Calculated properties

* Mg₆ZnS₇ [R3̄m]: DFT (PBE) lattice constant a 3.687 Å, lattice constant c 63.16 Å
* Ti₂Sn [P6₃/mmc]: DFT (PBEsol) lattice constant a 4.691 Å, lattice constant c 5.566 Å; vs experimental value: a = 4.653, c = 5.7 Å (diffraction)